Computed values

Measurements on Cu2HgGeS4 (I-42m) find a volume of 19.84 Å³/atom (diffraction). With r2SCAN meta-GGA, we obtain for stannite Cu2HgGeS4 (I-42m) a volume per atom of 19.9 Å3/atom.
With r2SCAN meta-GGA, we obtain for LuZrCdTl₅ (P4mm) a volume per atom of 26.2 Å3/atom.